According to DFT (r2SCAN), Sc$_2$Co$_2$MnFeGe$_4$ (space group C222, #21) (remark: not the ground state) has a volume of 15.4 Å³ per atom.
According to DFT-PBEsol, Pb$_2$SnSe$_2$Te (space group P-3m1, #164) has a volume of 29.3 Å³ per atom.
According to r2SCAN+D3(BJ), Hg2Ga2S3Te (space group P3m1) (at 1 GPa) has a volume of 25.1 Å³ per atom.
At the PET-OMat-S (machine-learned potential) level, HfPb$_2$GeO$_8$ (space group Cmm2, #35) shows a volume of 12.9 Å³ per atom.
According to DFT-PBEsol, PbSnSeS (space group Pmm2, #25) has a volume of 26.1 Å³ per atom.
At the mBEEF level, V2CSn MAX phase (space group P63/mmc) shows a volume of 13.3 Å³ per atom.
At the DFT-PBEsol level, MgLaScIn (space group F-43m) shows a volume of 25.6 Å³ per atom.
According to PET-OMAD-S (machine-learned potential), AgAlSe$_2$ (silver aluminum diselenide) (space group P-4m2, #115) (-1.5% biaxial strain in the (001) plane) has a volume of 23.8 Å³ per atom. In experiments on unstrained AgAlSe2 (I-42d), the volume is 23.83 Å³/atom (diffraction).
At the SevenNet-0 (machine-learned potential) level, Nb4ZnSiC2 (space group P-6m2) shows a volume of 14.6 Å³ per atom.
According to MS2, Ta$_2$CN (space group Cmc2$_1$, #36) has a volume of 11.0 Å³ per atom.
At the LAK level, L12 Cu3Al (space group Pm-3m) shows a volume of 12.7 Å³ per atom.
At the DFT-PBEsol level, Cd$_4$HgSTe$_4$ (space group R3m, #160) shows a volume of 32.2 Å³ per atom.
According to DFT (r2SCAN), Ta3In (space group P4/mmm) has a volume of 18.7 Å³ per atom.
According to r2SCAN+SOC, Rh$_5$Sn$_3$ (space group Cmmm, #65) has a volume of 16.0 Å³ per atom.
At the HSE03 level, CdTlAs$_3$O$_6$ (space group R3, #146) shows a volume of 20.2 Å³ per atom.
At the DFT-PBEsol level, VFeCoSn (space group F-43m, #216) shows a volume of 13.0 Å³ per atom.
According to r2SCAN+D3(BJ)-ATM, La$_3$As$_2$ (space group C2/m, #12) has a volume of 33.5 Å³ per atom.
At the DFT-PBEsol level, NiGe2 (space group Pnnm) shows a volume of 15.1 Å³ per atom.
At the DFT-PBEsol level, Tl$_3$InP$_2$Bi$_2$ (space group C2, #5) shows a volume of 32.5 Å³ per atom.
At the DFT-PBEsol level, AgInTe$_2$ (silver indium telluride) (space group I-42d, #122) shows a volume of 33.0 Å³ per atom. Experiment gives it a volume of 33.02 Å³/atom (diffraction).
According to SCAN+rVV10, CsVI$_3$ (space group P6$_3$/mmc, #194) (remark: not the ground state) has a volume of 39.1 Å³ per atom. In experiments on CsVI3 (P63/mmc), the volume is 38.72 Å³/atom (diffraction).
At the DFT (r2SCAN) level, Sc$_2$HfCu$_2$ (space group P-3m1, #164) shows a volume of 19.2 Å³ per atom.
According to hybrid DFT (HSE06), AgYScAl (space group F-43m, #216) has a volume of 22.2 Å³ per atom.
At the DFT (LDA) level, Rb$_2$MoH$_4$Br$_2$ (space group I4/mmm, #139) shows a volume of 20.1 Å³ per atom.
At the DFT-PBEsol level, ordered AlP$_{0.25}$As$_{0.75}$ (space group R3m, #160) shows a volume of 22.3 Å³ per atom.
At the DFT-PBEsol level, HfIrSi$_2$ (space group Pmn2$_1$, #31) shows a volume of 15.0 Å³ per atom.
At the r2SCAN+D3(BJ)-ATM level, CdHg$_5$Se$_2$Te$_4$ (space group C2, #5) shows a volume of 32.9 Å³ per atom.
According to hybrid DFT (HSE06), LaYCo$_2$Ge$_2$Si$_4$ (space group Amm2, #38) has a volume of 16.5 Å³ per atom.
According to DFT-PBEsol, Ru$_2$AlP (space group P4/mmm, #123) has a volume of 12.6 Å³ per atom.
At the HSE12s level, NiCuGa (space group Amm2) shows a volume of 14.3 Å³ per atom.
According to DFT (r2SCAN), CdTe (cadmium telluride) (+2% biaxial strain in the (110) plane) has a volume of 36.0 Å³ per atom. Measurements on unstrained CdTe (F-43m) find a volume of 34.01 Å³/atom (diffraction).
At the DFT (r2SCAN) level, Al$_5$N$_2$P$_2$Sb (space group R3m, #160) shows a volume of 17.3 Å³ per atom.